Computed values

Formula; Symmetry; System; Theory; Remark; Highest zone-center phonon frequency [cm⁻¹]; lab value
ordered Ge0.25Sn0.75; I-42d; -; MACE-MPA-0 (machine-learned potential); without LO-TO splitting; 178; -
α-PbO2; Pbcn; +3.6% shear strain between [001] and [100]; DFT-r2SCAN; without LO-TO splitting; 625; unstrained PbO2 (P42/mnm): highest zone-centre phonon = 653 cm⁻¹ (Raman)
Pd2MgCu3; P4/mmm; keeping the Pd2AgCu3 lattice; DFT-PBEsol; without LO-TO splitting; 285; -
YAu2Ge2; I4/mmm; at 9 GPa; HSEsol; without LO-TO splitting; 339; -
Ca2LaC2; R-3m; keeping the Ca2LaN2 lattice; r²SCAN+D3(BJ); without LO-TO splitting; 429; -
α-silver gallium oxide; -; uniaxial strain ∥ [0001]: -1%; DFT-PBEsol; without LO-TO splitting; 666; unstrained AgGaO2 (3-layer polytype, R-3m): highest zone-centre phonon = 674 cm⁻¹ (powder, Raman)
AlCu; P6/mmm; uniaxial strain ∥ [1-100]: -1.2%; DFT-HSE06; "doubtful: differences from other cells or methods may come from unequal k-meshes, smearings or other settings; without LO-TO splitting"; 345; -
rhombohedral barium titanium oxide; -; uniaxial strain ∥ [11-20]: +0.5%; DFT-r2SCAN; without LO-TO splitting; 525; unstrained BaTiO3 (R3m): highest zone-centre phonon = 522 cm⁻¹ (single crystal, Raman scattering)
La2Ag3AuSi4; C222; at 3 GPa; DFT-r2SCAN; without LO-TO splitting; 445; -
SbSO; I4/mmm; uniaxial strain ∥ [110]: -1%; DFT-HSE06; without LO-TO splitting; 540; -
LaAg2Al2; I4/mmm; uniaxial strain ∥ [110]: +2%; DFT-r2SCAN; without LO-TO splitting; 337; -
Zr2AgCd; P4/mmm; -; DFT-PBEsol; without LO-TO splitting; 175; -
cubic perovskite potassium tantalum oxide; -; uniaxial strain ∥ [001]: -2.4%; DFT-r2SCAN; without LO-TO splitting; 607; unstrained KTaO3 (Pm-3m): highest zone-centre phonon = 546 cm⁻¹ (single crystal, 300 K, hyper-Raman scattering)
MgHgZn2Se4; P3m1; -; PET-OMat-S (machine-learned potential); without LO-TO splitting; 297; -
MoC; Cmcm; at 4 GPa; DFT-HSE06; without LO-TO splitting; 573; -
Pd2Sn3; P-3m1; -; HISS; without LO-TO splitting; 148; -